## rhombohedral thallium manganese tin chloride (Tl2MnSnCl6) (R-3), (11-20) surface, 11.1 Å thick film
r2SCAN results
remark: not the ground state
ionisation energy: 5.67 eV

## monoclinic Y5SiSe5(100) (C2/m), 12.1 Å thick film
HSE12 results
calculated bandgap: 0.00 eV

## monoclinic yttrium manganese nickel oxide (Y2MnNiO6) (C2/m)
HISS results
calculated maximum bandgap in the neighbourhood of the Fermi energy: 3.261 eV
calculated energy of the lowest unoccupied state relative to the highest occupied state: 3.261 eV
largest on-site spin moment: 2.873 Bohr magnetons
experiment: Y2MnNiO6 (P21/c): ordered moment = 3.12 μB (for Mn, 10 K, neutron powder diffraction); Y2MnNiO6 (monoclinic B-site ordered double perovskite, P21/c): band gap = 1.68 eV (ceramic, UV-visible absorption)

## Pd2AsTe, (11-20) film, t ≈ 8 Å, outermost Te atoms replaced with S
r2SCAN results
work function φ: 5.10 eV